DFT results

PBE+U gives chromium manganese silver oxide (Cr3Mn3Ag4O12) in F222 a total magnetic moment per atom of 1.0 Bohr magnetons per atom.
WC gives cubic perovskite LaCrO3 (remark: not the ground state) a total magnetic moment per atom of 0.6 Bohr magnetons per atom.
GGA-PBE predicts that lead iron tin oxide (PbFe2SnO6) in Fm-3m has a total magnetic moment per atom of 0.7 Bohr magnetons per atom.
GGA-PBEsol predicts that bismuth chromium iridium oxide (Bi2CrIrO6) in P4mm has a total magnetic moment per atom of 0.3 Bohr magnetons per atom.
HSE06 hybrid DFT gives rokühnite (H4FeO2Cl2) (+1% biaxial strain in the (010) plane) a total magnetic moment per atom of 0.4 Bohr magnetons per atom. When unstrained H4FeO2Cl2 (C2/m) is measured, the saturation moment per atom is 0.4722 μB (in a saturating field, 4 K, static-field magnetization).
PBE+U gives hafnium vanadium oxide (HfVO4) in P21 (spins ferromagnetic) a total magnetic moment per atom of 0.2 Bohr magnetons per atom.
GGA-PBE gives rhenium cobalt silicide (ReCo2Si7) in Cmcm a total magnetic moment per atom of 0.0 Bohr magnetons per atom.
HSE03 predicts that KTiOSe in Pmm2 (+1.5% biaxial strain in the (100) plane) has a total magnetic moment per atom of 0.2 Bohr magnetons per atom.
r2SCAN meta-GGA predicts that yttrium iron oxide (YFeO3) in Pm-3m has a total magnetic moment per atom of 0.8 Bohr magnetons per atom.
GGA-PBE predicts that zinc-blende CrSb has a total magnetic moment per atom of 1.5 Bohr magnetons per atom.
r2SCAN meta-GGA predicts that barium titanium chromium oxide (Ba3Ti4Cr2O15) in C2 has a total magnetic moment per atom of 0.2 Bohr magnetons per atom.
GGA-PBE gives CuSiN2 in Pna21 (at 2.5 GPa) a total magnetic moment per atom of 0.2 Bohr magnetons per atom.
DFT-LDA predicts that FeCrSiGe in P21 (-0.5% biaxial strain in the (100) plane) has a total magnetic moment per atom of 0.4 Bohr magnetons per atom.
AM05 gives L10 CoPd a total magnetic moment per atom of 1.1 Bohr magnetons per atom. Experiment gives CoPd (phase not stated) a saturation moment per atom of 1.16 μB.
r2SCAN meta-GGA gives strontium iron niobium oxide (Sr2FeNbO6) in P4/mmm a total magnetic moment per atom of 0.5 Bohr magnetons per atom.
GGA-PBE predicts that manganese cobalt boride (MnCoB2) in Pmn21 (-1.2% uniaxial strain along [001]) has a total magnetic moment per atom of 0.5 Bohr magnetons per atom. As measured, unstrained Co0.5Mn0.5B (alloy, Pnma) has a saturation moment per atom of 0.4245 μB (VSM).
GGA-PBEsol predicts that manganese aluminum carbide (Mn3AlC) in Pm-3m (spins ferromagnetic) has a total magnetic moment per atom of 0.7 Bohr magnetons per atom. In experiments on Mn3AlC (Pm-3m), the saturation moment per atom is 0.756 μB.
BLYP gives calcium chromium oxide (CaCrO3) in Pm-3m (at 2.5 GPa) a total magnetic moment per atom of 0.4 Bohr magnetons per atom.
DFT-LDA gives the Co-Ni compound CoNi3 in P63/mmc a total magnetic moment per atom of 0.9 Bohr magnetons per atom. When Co0.25Ni0.75 (alloy, fcc, Fm-3m) is measured, the saturation moment per atom is 0.876 μB (298 K).
GGA-PBEsol gives perovskite-type GdRh3B (+4.5% shear strain between [110] and [001]) a total magnetic moment per atom of 1.4 Bohr magnetons per atom. Measurements on unstrained GdRh3B (cubic perovskite, Pm-3m) find a saturation moment per atom of 1.384 μB (powder, in a saturating field, SQUID magnetometry).
GGA-PBEsol gives Sr3Co2O5Cl2 in I4/mmm (-1% biaxial strain in the (001) plane) (remark: doubtful) a total magnetic moment per atom of 0.2 Bohr magnetons per atom.
DFT-LDA predicts that lithium calcium titanium hydride (LiCaTiH6) in F-43m has a total magnetic moment per atom of 0.1 Bohr magnetons per atom.
GGA-PBEsol predicts that the Ru-Ag compound RuAg3 in Cmmm has a total magnetic moment per atom of 0.2 Bohr magnetons per atom.
GGA-PBEsol predicts that the Co-Al-Ni compound CoAlNi in P3m1 (remark: doubtful) has a total magnetic moment per atom of 0.4 Bohr magnetons per atom.